Calculated properties

We ran AM05 on TiFe intermetallic (Pm-3m, #221) and found that its elastic tensor component C33 is 419 GPa, its elastic tensor component C44 is 78.1 GPa and its elastic tensor component C66 is 78.1 GPa. When it is measured, the C44 is 74.9 GPa (B2 (CsCl type), ultrasonic resonance and velocity).
When trigonal Bi2Mg3 is calculated with r2SCAN+D4, the elastic tensor component C33 is 79.9 GPa, the elastic tensor component C44 is 15.7 GPa and the elastic tensor component C66 is 18.1 GPa.
When GdPdBi intermetallic (F-43m, #216) is calculated with r2SCAN+D3, the elastic tensor component C33 is 146 GPa, the elastic tensor component C44 is 42.6 GPa and the elastic tensor component C66 is 42.6 GPa.
We ran r²SCAN on diamond cubic Sn and found that its elastic tensor component C33 is 66.8 GPa, its elastic tensor component C44 is 32.8 GPa and its elastic tensor component C66 is 32.8 GPa. When Sn (Fd-3m) is measured, the C44 is 36.2 GPa (gray tin).
We ran MS2 on TbB4 (P4/mbm) and found that its elastic tensor component C33 is 460 GPa, its elastic tensor component C44 is 117 GPa and its elastic tensor component C66 is 142 GPa.
When layered CoLiO2 (R-3m, #166) is calculated with r2SCAN+D4, the elastic tensor component C33 is 247 GPa, the elastic tensor component C44 is 70.9 GPa and the elastic tensor component C66 is 148 GPa.
When Tl (P6_3/mmc, #194) is calculated with r²SCAN, the elastic tensor component C33 is 52.0 GPa, the elastic tensor component C44 is 7.3 GPa and the elastic tensor component C66 is 3.2 GPa. In experiments on it, the C33 is 54.9 GPa (α-Tl, hcp), the C44 is 7.26 GPa (single crystal, 300 K) and the C66 is 2.7 GPa (hcp, 300 K).
When bcc V is calculated with vdW-DF2, the elastic tensor component C33 is 235 GPa, the elastic tensor component C44 is 10.8 GPa and the elastic tensor component C66 is 10.8 GPa. Experiment gives V (Im-3m) a C44 of 42.6 GPa (single crystal, 300 K).
When hcp Ti is calculated with RPBE, the elastic tensor component C33 is 180 GPa, the elastic tensor component C44 is 45.5 GPa and the elastic tensor component C66 is 47.4 GPa. In the lab, it shows a C33 of 181 GPa (α (hcp), single crystal, 298 K), a C44 of 46.7 GPa (single crystal, 300 K) and a C66 of 35.2 GPa (hexagonal, single crystal, 298 K).
We ran HSE06+D3 on rock-salt LiCl (Fm-3m, #225) and found that its elastic tensor component C33 is 73.6 GPa, its elastic tensor component C44 is 30.2 GPa and its elastic tensor component C66 is 30.2 GPa. As measured, it has a C44 of 24.6 GPa (rock-salt, single crystal, 298 K).
We ran optB86b-vdW on chalcopyrite AlCuS2 and found that its elastic tensor component C33 is 116 GPa, its elastic tensor component C44 is 47.7 GPa and its elastic tensor component C66 is 47.0 GPa.
We ran vdW-DF2 on famatinite-type Cu3SbSe4 and found that its elastic tensor component C33 is 59.2 GPa, its elastic tensor component C44 is 20.9 GPa and its elastic tensor component C66 is 19.2 GPa.
When YAG (Y3Al5O12) (Ia-3d) is calculated with revPBE, the elastic tensor component C33 is 285 GPa, the elastic tensor component C44 is 102 GPa and the elastic tensor component C66 is 102 GPa. As measured, it has a C44 of 115 GPa (ultrasonic velocities).
We ran RPBE on the sodium magnesium fluoride NaMgF3 (Pnma, #62) and found that its elastic tensor component C33 is 106 GPa, its elastic tensor component C44 is 36.6 GPa and its elastic tensor component C66 is 38.5 GPa.
When rock-salt BaS (Fm-3m) is calculated with rev-vdW-DF2, the elastic tensor component C33 is 104 GPa, the elastic tensor component C44 is 17.9 GPa and the elastic tensor component C66 is 17.9 GPa.
When gray As (R-3m, #166) is calculated with AM05, the elastic tensor component C33 is 51.1 GPa, the elastic tensor component C44 is 49.7 GPa and the elastic tensor component C66 is 51.3 GPa. In experiments on it, the C33 is 58.7 GPa (single crystal, ultrasonic pulse echo), the C44 is 22.5 GPa (single crystal, ultrasonic pulse echo) and the C66 is 50 GPa (single crystal, ultrasonic pulse echo).
When CaZn2 intermetallic (Imma, #74) is calculated with vdW-DF-cx, the elastic tensor component C33 is 74.4 GPa, the elastic tensor component C44 is 23.6 GPa and the elastic tensor component C66 is 17.9 GPa.
We ran AM05 on LiNaHSiB3O8 (P2_1/c, #14) and found that its elastic tensor component C33 is 119 GPa, its elastic tensor component C44 is 31.4 GPa and its elastic tensor component C66 is 27.1 GPa.
We ran MS2 on pyrite-type PtSb2 (Pa-3) and found that its elastic tensor component C33 is 245 GPa, its elastic tensor component C44 is 54.1 GPa and its elastic tensor component C66 is 54.1 GPa. Measurements on it find a C44 of 59 GPa (pyrite, single crystal, 298 K, ultrasonic pulse-echo).
When the copper manganese oxide CuMnO2 (C2/m, #12) is calculated with revPBE+D3, the elastic tensor component C33 is 358 GPa, the elastic tensor component C44 is 26.5 GPa and the elastic tensor component C66 is 38.4 GPa.
We ran HSE06 on IrAs3 (Im-3) and found that its elastic tensor component C33 is 298 GPa, its elastic tensor component C44 is 96.6 GPa and its elastic tensor component C66 is 96.6 GPa.
We ran optB86b-vdW on BaV2O6·H2O (P212121) and found that its elastic tensor component C33 is 34.5 GPa, its elastic tensor component C44 is 16.3 GPa and its elastic tensor component C66 is 26.6 GPa.
We ran MS2 on Re2C (P63/mmc) and found that its elastic tensor component C33 is 1007 GPa, its elastic tensor component C44 is 274 GPa and its elastic tensor component C66 is 267 GPa.
When CaCu5-type Ni5La is calculated with optB86b-vdW, the elastic tensor component C33 is 276 GPa, the elastic tensor component C44 is 65.4 GPa and the elastic tensor component C66 is 50.2 GPa. In experiments on Ni5La (P6/mmm), the C33 is 230 GPa (hexagonal) and the C44 is 59.9 GPa (hexagonal).
When InZr2C MAX phase is calculated with MS2, the elastic tensor component C33 is 234 GPa, the elastic tensor component C44 is 79.9 GPa and the elastic tensor component C66 is 100 GPa.
When body-centered tetragonal NbO2 (I4_1/a, #88) is calculated with B3LYP, the elastic tensor component C33 is 380 GPa, the elastic tensor component C44 is 96.5 GPa and the elastic tensor component C66 is 63.9 GPa. In the lab, it shows a C33 of 388 GPa (single crystal, 293 K), a C44 of 94 GPa (low-temperature phase (distorted rutile), at low temperature) and a C66 of 57 GPa (low-temperature phase (distorted rutile), single crystal, low temperature).
We ran r2SCANh on zinc-blende ZnSe (F-43m) and found that its elastic tensor component C33 is 91.2 GPa, its elastic tensor component C44 is 41.9 GPa and its elastic tensor component C66 is 41.9 GPa. Experiment gives it a C44 of 44.1 GPa (cubic ZnS structure).
When Cs2W3O12Te (P6_3, #173) is calculated with HSE06, the elastic tensor component C33 is 41.3 GPa, the elastic tensor component C44 is 14.8 GPa and the elastic tensor component C66 is 42.5 GPa.
We ran r2SCANh on chalcopyrite ZnGeP2 (I-42d) and found that its elastic tensor component C33 is 139 GPa, its elastic tensor component C44 is 72.5 GPa and its elastic tensor component C66 is 71.0 GPa.
When rock-salt EuS is calculated with HSE06+D3, the elastic tensor component C33 is 148 GPa, the elastic tensor component C44 is 28.0 GPa and the elastic tensor component C66 is 28.0 GPa. Experiment gives it a C44 of 27.3 GPa (NaCl type, single crystal).
When half-Heusler ZrCoSb (F-43m) is calculated with BLYP, the elastic tensor component C33 is 229 GPa, the elastic tensor component C44 is 58.2 GPa and the elastic tensor component C66 is 58.2 GPa.
We ran optB88-vdW on tetragonal Pb2CsBr5 and found that its elastic tensor component C33 is 20.7 GPa, its elastic tensor component C44 is 10.7 GPa and its elastic tensor component C66 is 17.2 GPa.